Simulation summary

zinc-blende InP (F-43m) | PBE+SOC | computed bandgap 0.42 eV [experimental value: band gap 1.34 eV (zincblende, 300 K)]
W2MoSe9 (Cmmm, #65) | PET-MAD-S 1.6 (machine-learned potential) (remark: without LO-TO splitting) | highest Γ-point phonon frequency 268 cm⁻¹
Pt2Mo-type VNi2 (Immm, #71) | MACE-MPA-0 (machine-learned potential) | formation energy from the elements -0.23 eV/atom
SnGe2O6 (C2, #5), C2 chemical order, 33% hetero-pairs | DFT (PBE) | total energy minus that of the C2 configuration in which 67% of pairs are unlike 8.909 meV atom⁻¹
CdGeI4 (Pm, #6) | PET-MAD-S 1.6+D3(BJ) (machine-learned potential) | volume per atom 35.6 Å³ per atom
LiF2H (R-3m, #166), +2% equibiaxial strain in (0001), other strain components zero | SCAN | total energy per atom referenced to zero strain 1.017 meV atom⁻¹ | average in-plane stress (tensile positive) 1.943 GPa
MgGeN2 (R3m, #160), +1.6% equibiaxial strain in (0001), other strain components zero | WC | total energy per atom referenced to zero strain 6.069 meV atom⁻¹ | average in-plane stress (tensile positive) 4.851 GPa
Y3Sc3InN7 (R3m) | DFT (PBEsol) | lattice parameter along the a axis 3.313 Å | cell length c 56.11 Å | ρ_calc 5.739 g/cm^3 | avg. NN distance r_NN 2.323 Å | smallest first-neighbour distance of indium 2.335 Å | longest In bond length in the first coordination shell 2.336 Å
Rh2NiCu (Cm, #8), [100] axis strained uniaxially by +1.5% | DFT (PBE) | density of states within about 0.2 eV of the Fermi energy 1.483 states/eV per atom | Fermi-surface average of v_F 2.072 10⁵ m/s
W2SO9 (Cmmm, #65) | DFT (PBE) | lattice parameter along the a axis 7.288 Å | b 11.71 Å | cell length c 3.769 Å | ρ_calc 5.613 g/cm^3 | avg. NN distance r_NN 1.779 Å | smallest first-neighbour distance of oxygen 1.618 Å
Ba2TiSnO6 (Pmm2) | MACE-MPA-0 (machine-learned potential) | volume per atom 14.0 Å³ per atom
ω-WB2 | DFT (PBEsol) | lattice parameter along the a axis 3.003 Å | cell length c 13.94 Å | ρ_calc 12.54 g/cm^3 | avg. NN distance r_NN 1.933 Å [experimental value: a = 2.986, c = 13.887 Å (polycrystal, Guinier X-ray powder diffraction); WB2 (hexagonal): density 12.75 g/cm³]
ZrN (Fm-3m, #225), at the lattice parameters of TiN | MACE-MPA-0 (machine-learned potential) | v_L (polycrystal) 10.24 km s⁻¹ | polycrystalline shear wave velocity 4.825 km s⁻¹ | θ_D from the mean sound velocity 762.6 K [experimental value: unstrained ZrN (B1, Fm-3m): Debye temperature 515 K (calorimetric, computed per mole of metal atoms only, low-temperature specific heat)]
ordered Si0.5Ge0.5 (P63/mmc, #194), [11-20] axis strained uniaxially by +2.4% | DFT (PBEsol) | volume per atom 21.7 Å³ per atom
spinel CuCo2Se4 (Fd-3m, #227) | DFT-LDA | density of states within about 0.4 eV of the Fermi energy 0.434 states/eV per atom
antiperovskite MgCCo3 | DFT (PBE) | density of states within about 0.2 eV of the Fermi energy 0.637 states/eV per atom | spin polarisation of the electronic states near the Fermi level -48.34 % | maximum local spin moment 0.367 μ_B